C8H4N2S2 (P21/c): calculated and measured properties

Volume: calculated: rVV10 11.49 Å³/atom; r2SCAN+rVV10 11.24 Å³/atom; r2SCAN+D4 11.59 Å³/atom; PET-OMAD-S+D3(BJ) (machine-learned potential) 10.97 Å³/atom; HSE06+D3 12.07 Å³/atom; r2SCAN+D3(BJ) 11.49 Å³/atom | expt.: 11.69 Å³/atom (153 K, diffraction)